First-principles data

r2SCAN predicts that Sc8NiCu2 (space group C2/m) has a net magnetic moment of 0.16 μB/atom.
r2SCAN predicts that MoRh4Pt7 (space group P-1) has a net magnetic moment of 0.00 μB/atom.
r2SCAN predicts that tetragonal Os2EuP2 (space group I4/mmm) has a net magnetic moment of 1.37 μB/atom.
r2SCAN gives Mn2RuGe (space group F-43m) a net magnetic moment of 0.00 μB/atom.
r2SCAN gives filled skutterudite Ru4EuSb12 a net magnetic moment of 0.38 μB/atom. Measurements on Ru4EuSb12 (Im-3) find a saturation moment per atom of 0.3647 μB (polycrystal, 2.1 K, magnetisation).
r²SCAN+rVV10 gives rhombohedral NpNa2KCl6 (space group R3) a net magnetic moment of 0.40 μB/atom.
r2SCAN gives triclinic Au2RuLa8C (space group P-1) a net magnetic moment of 0.11 μB/atom.
r²SCAN+U+rVV10 gives monoclinic VInCs2I6 (space group C2/m) a net magnetic moment of 0.00 μB/atom.